Compound; Space group; Case; Theory; Remark; Theoretical smallest direct gap [eV]; observed
MgZnTe2; P3m1; (11-20) surface, 11.0 Å film; HSE06@PBE; -; 2.911; -
Ga3AlN4; Cm; -; HSE06@PBE; -; 3.490; Ga3AlN4 (alloy, P63mc): band gap = 3.95 eV (film, 106 nm, 300 K, spectroscopic ellipsometry)
antifluorite Li2Se; Fm-3m; -; HSE06@PBE; -; 4.352; -
alumotantite (aluminium tantalate); -; (010)-oriented surface, 16.9 Å thick layer; AM05; -; 3.210; -
LaY3O6; P3m1; (11-20) surface, 3.7 Å film; PBEsol; -; 3.001; -
(101̄0)-oriented wurtzite aluminium antimonide surface; -; 11.4 Å thick layer; HSE06@PBE; -; 1.695; bulk AlSb (zincblende, F-43m): smallest direct gap = 2.3 eV (0 K, at zone centre)
(010)-oriented cesium lead tribromide surface; Pnma, no. 62; 4.5 Å thick layer; HSE06@PBE; -; 4.056; -
MgZnO2; Pmmn; (100) surface, 7.6 Å film; revTPSS; -; 0.627; MgZnO2 (alloy, P63mc): band gap = 4.5 eV (film)
(010)-oriented Al₄P₃As surface; Cm, no. 8; 5.9 Å thick layer; PBE0@PBE; doubtful: the step to a band edge, which was taken from another method's bands, may not hold here; 1.690; -
WMoS4; Pm; sheet, 4 layers; HSE06@PBE; -; 2.050; bulk Mo0.5W0.5S2 (alloy, 2H, P63/mmc): smallest direct gap = 1.94 eV (80 K, reflectance spectroscopy)
(010)-oriented disodium telluride surface; Pnma, no. 62; 4.8 Å thick layer; PBE0@PBE; -; 3.118; -
(101̄0)-oriented Na₂LiGa₃S₃Se₃ surface; P31m, no. 157; 16.7 Å thick layer; HSE06@PBE; doubtful: the cells may differ in a second way, such as a distortion that only some of them made, so their differences needn't come from the stated change; 2.879; -
(112̄0)-oriented wurtzite aluminium arsenide surface; -; 8.1 Å thick layer; PBE; -; 1.742; bulk AlAs (phase not stated): smallest direct gap = 3.13 eV (4 K)
calcium cadmium chloride (CaCdCl₄); C2/m, no. 12; isolated sheet, 1 monolayer; HSE06@PBE; -; 5.513; -
Sn2GeSeTe2; P21/m; (010) surface, 4.3 Å film; HSE06@PBE; -; 1.347; -
PbSnSSe; R3m; -; HSE06; -; 0.435; -
(110)-oriented B1 lithium fluoride surface; -; 7.2 Å thick layer; HSE06@PBE; -; 8.006; bulk LiF (rock salt, Fm-3m): band gap = 13.7 eV (mostly low-temperature values)
(010)-oriented Zn₂SSe surface; Pmc2₁, no. 26; 20.5 Å thick layer; PBE0@PBE; -; 3.323; -
(010)-oriented TiGeO₄ surface; Cmmm, no. 65; 6.5 Å thick layer; PBEsol; -; 1.634; -
In2GaP2As; Imm2; (100) surface, 8.3 Å film; HSE06@PBE; -; 1.853; -
(112̄0)-oriented α-lithium metaaluminate surface; R3̄m, no. 166; 4.2 Å thick layer; HSE06@PBE; -; 4.153; -
(112̄0)-oriented caesium hexafluoroarsenate surface; R3̄, no. 148; 7.4 Å thick layer; HSE06@PBE; -; 8.340; -
diamond (carbon); -; (110)-oriented surface, 10.1 Å film with H-terminated surfaces; revPBE+D3(BJ); -; 2.041; C (Fd-3m): smallest direct gap = 7.06 eV (extrapolated to 0 K, by spectroscopic ellipsometry, on type IIa diamond, or 7.14 eV by another analysis of the spectra)
(010)-oriented Ga₂AlAs₂Sb surface; Imm2, no. 44; 4.1 Å thick layer; HSEsol; -; 1.785; -
indium gallium selenide (InGa₃Se₄); Cm, no. 8; isolated sheet, layer count 2; PBE+D3; -; 1.298; -
(110)-oriented hafnium orthosilicate surface; F4̄3m, no. 216; 8.7 Å thick layer; HSE06@PBE; -; 2.532; -
In5P2As2Sb; Imm2; (100) surface, 4.4 Å film; PBE; -; 1.611; -
MgZnSe2; P3m1; -; HSE06; -; 2.785; -
(110)-oriented BC₂N surface; P222₁, no. 17; 5.1 Å thick layer; HSE06@PBE; -; 2.729; -
(112̄0)-oriented InGaNSb surface; R3m, no. 160; 3.9 Å thick layer; PBEsol; -; 1.570; -
Sn₂SSe; Pmn2₁, no. 31; -; PBE; -; 0.979; -
(001)-oriented diamond cubic elemental silicon surface; Fd3̄m, no. 227; 6.8 Å film with H-terminated surfaces; HSE06@PBE; -; 2.412; bulk Si (Fd-3m): smallest direct gap = 3.4 eV (298 K, at Γ)